| Crystal | Space group | Case | Method | Remark | Result | experiment |
|---|---|---|---|---|---|---|
| TaNb2N3 | P-62m | - | PET-OMAD-S (machine-learned potential) | - | cell volume per atom 10 Å³ per atom | - |
| Al | Fm-3m | - | PBEsol+D3 | - | cell volume per atom 16 Å³ per atom | volume = 16.41 Å³/atom (diffraction) |
| gamma-CuTi-type TiAg | - | at a pressure of 6 GPa | DFT (PBEsol) | - | cell volume per atom 16 Å³ per atom | TiAg (P4/mmm) at ambient pressure: volume = 17.17 Å³/atom (diffraction) |
| orthorhombic Cd2WC2 | Imm2 | - | MACE-MPA-0 (machine-learned potential) | doubtful: it relaxed to a cell whose proportions differ from the given one's by over 8% | G_Hill 19.23 GPa; Young's modulus E in the Hill approximation 51.14 GPa; νH 0.330; isotropic aggregate VP 3.122 km/s; transverse acoustic velocity vT in polycrystalline form 1.573 km/s; Debye temperature from elastic constants 198.6 K | - |
| BiTiO3 | Pm-3m | at 2 GPa | WC | - | calculated Eg 0.0 eV | - |
| tetragonal SrZnOsO4 | I4mm | at a pressure of 3 GPa | DFT (PBEsol) | - | density of states within about 0.2 eV of the Fermi energy 0.422 states/eV per atom | - |
| monoclinic MgBi2SnO6 | Cm | - | DFT (PBE) | - | volumetric mass density 7.544 g/cm^3; ⟨dNN⟩ 2.049 angstrom; unit-cell parameter a 6.024 angstrom; unit cell dimension b 5.820 angstrom; lattice constant c 8.255 angstrom; lattice parameter β (conventional cell) 92.27 deg | - |
| rock-salt LiI | - | - | r2SCAN meta-GGA | - | calculated direct band gap 5.233 eV | band gap = 6.1 eV (rock salt, mostly low-temperature values) |
| rhombohedral TiVC2 | R-3m | +1% biaxial strain parallel to (11-20) | DFT (PBE) | - | density of states within about 0.2 eV of the Fermi energy 0.436 states/eV per atom; average band velocity magnitude at EF 3.938 10⁵ m/s; total energy per atom referenced to zero strain 3.538 meV per atom; mean biaxial stress (tension positive) 5.899 GPa | - |
| cubic LaGa3 | Pm-3m | - | DFT (PBEsol) | - | bulk modulus B 68 GPa | - |
| hexagonal TiReS4 | P-6m2 | at a pressure of 2 GPa | rev-vdW-DF2 | - | calculated Eg 0.0 eV | - |
| HfZr2SiO8 | C2/m | -1% uniaxial strain along [100] | DFT (PBEsol) | doubtful | effective mass of electrons 0.68 m₀ | - |